First-principles data

calcium zirconium fluoride CaZrF₆ in C2/m, No. 12, on the lattice of CaTiF6
functional: DFT (r2SCAN)
remark: without LO-TO splitting
highest zone-center phonon frequency: 635 cm-1
expt.: unstrained CaZrF6 (Fm-3m): highest zone-centre phonon = 637 cm⁻¹ (powder, 295 K, micro-Raman)

ordered Ta₀.₅Nb₀.₅As₀.₅P₀.₅ in Pc, No. 7
functional: DFT (r2SCAN)
lowest optical phonon at the zone centre (negative if imaginary): 118.6 cm⁻¹

MgCd₅S₂Te₄ in P3m1, No. 156, at 1.5 GPa
functional: DFT (LDA)
volume: 28.5 Å³/atom

intermetallic Pt₃Cd in Cmmm, No. 65, on the lattice of Pt3In
functional: DFT-PBEsol
electron-phonon coupling constant λ: 0.349
electrons' mean free path at 300 K: 7.534 nm